[PBEsol] ScZr4TiGe4 (space group P4/m) (remark: without LO-TO splitting): highest phonon wavenumber at q = 0 (without LO–TO splitting) = 267 1/cm
[EAM (force field)] rhombohedral AgMo (space group R-3m, #166): bulk modulus = 130 GPa
[r2SCAN] Mo3Al2 (space group P4/mbm), at 10 GPa: reflectivity R(λ = 589 nm) = 45.07 %, index of refraction at 589 nm = 3.503, index of refraction at 193 nm = 1.451, extinction coefficient at 193 nm = 1.922
[HSE06] Hg2Mg2SeTe3 (space group P3m1): calculated direct gap E_g,dir = 0.534 eV
[PBEsol] rhombohedral ZnAg2IrSc4 (space group R-3m, #166): heat of formation = -0.52 eV/atom
[PBEsol] tetragonal Al3Ni4W (space group I4/mmm, #139), +2% uniaxial strain parallel to [001]: atomic volume = 12.3 Å^3/atom
[HSE06] Cu2Si3 (space group P-3m1): calculated VBM–CBM gap = 0.00 eV
[r2SCAN] beta-molybdenum monoboride (space group Cmcm, #63), ε_biax = +0.5% in the (100) plane: distance from B to its farthest first-shell neighbor = 1.854 Å, lattice strain perpendicular to the (100) planes = -0.355 %
[r2SCAN] Ta2Ir5Co (space group Amm2), +0.5% biaxial strain in the (001) plane: calculated VBM–CBM gap = 0.00 eV
[r2SCAN] rhombohedral ordered Ge1.5Si1.5N4 (space group R3, #146) (remark: doubtful): hole effective mass (harmonic mean over directions) = 1.454 m0
[SevenNet-0 (machine-learned potential)] rhombohedral InZnAsSe (space group R3m, #160): lowest ω_opt(Γ) (< 0 if imaginary) = 48.64 1/cm
[PET-MAD-S 1.6+D3(BJ) (machine-learned potential)] borazine (BNH2), at a pressure of 2 GPa (remark: without LO-TO splitting): highest phonon wavenumber at q = 0 (without LO–TO splitting) = 3571 1/cm; vs measured: BNH2 (P43212) at ambient pressure: highest zone-centre phonon = 3442 cm⁻¹ (105 K, ATR infrared spectroscopy)